Calculated properties

When a (110) slab of gallium arsenide (GaAs) (12.1 Å film) is calculated with PBE+D3(BJ) (remark: doubtful: it includes the strain energy of another functional's geometry), the surface formation energy is 0.82 J m-2. In the lab, it shows a surface energy of 0.76 J/m² (single crystal, (110) face, double cantilever beam).
We ran HSE06@PBE on hexagonal sodium phosphide (P6₃/mmc) (remark: doubtful: the k-mesh, or the interpolation on it, may be too coarse) and found that its computed minimum vertical band gap is 1.130 eV.
When a germanium atom occupying a gallium lattice site (next to 2 P and 2 Sb) in Al1 Ga2 P2 Sb1 (Imm2) (under -2.25% of biaxial strain in the (001) plane ({001} on the underlying tetragonal axes), 1 in 10) is calculated with GGA-PBEsol, the energy of substitution is 1.28 eV.
When Al1 As1 Ga1 In2 Sb3 (Pmm2) is calculated with DFT-LDA, the E_f is -0.12 eV atom⁻¹.
We ran GGA-PBEsol on a neutral missing oxygen atom in ilmenite nickel titanate (40-atom cell) (remark: not the ground state) and found that its average outward displacement of the defect's nearest neighbors is 0.060 Å and its maximum displacement of a host atom from its unrelaxed position is 0.324 Å.
We ran GGA-PBEsol on magnesium metastannate (MgSnO₃) (R32) and found that its lattice constant a is 5.256 Å and its c-axis length is 14.19 Å.
When orthorhombic palladium monosilicide(001) (6.0 Å film) is calculated with SevenNet-l3i5 (machine-learned potential), the surface formation energy is 1.18 J m-2.
When Sn5SiGe6 (P31m) is calculated with r2SCAN meta-GGA, the volume is 27.3 A^3/atom.
When a silicon atom occupying a carbon lattice site (site 1 of 2) in C2 Zr3 (R3m) (12.5% Si) is calculated with GGA-PBE (remark: doubtful: the average over energy may be far from the value at the Fermi level itself, and can even change the other way), the DOS within ~0.4 eV of EF is 0.484 states/eV per atom.
When an antimony atom occupying a selenium lattice site in Nb1 S2 Se2 W1 (P6̄m2) (1 in 8) is calculated with SevenNet-l3i5 (machine-learned potential) (remark: doubtful: it includes the strain energy of another functional's geometry), the energy of substitution is 1.41 eV.
When α-germanium selenide (Pnma) is calculated with rev-vdW-DF2, the lattice constant a is 11.03 Å, the b is 3.888 Å, the c-axis length is 4.405 Å, the ρ_calc is 5.333 g/cm3, the mean nearest-neighbour (NN) spacing is 2.588 Å and the average interlayer spacing is 5.512 Å. In experiments on it, a = 10.833, b = 3.836, c = 4.395 Å (orthorhombic alpha-GeSe, single crystal, 250.7 K, Pnma setting, single-crystal XRD, on the paper's own axes) and the density is 5.6 g/cm³ (orthorhombic, 298 K).
When the (111) surface of CaF2 (Fm-3m) (9.6 Å film) is calculated with PET-MAD-S 1.6 (machine-learned potential), the surface formation energy is 0.50 J m-2. In experiments on it, the surface energy is 0.45 J/m² (fluorite, single crystal, (111) face, cleavage).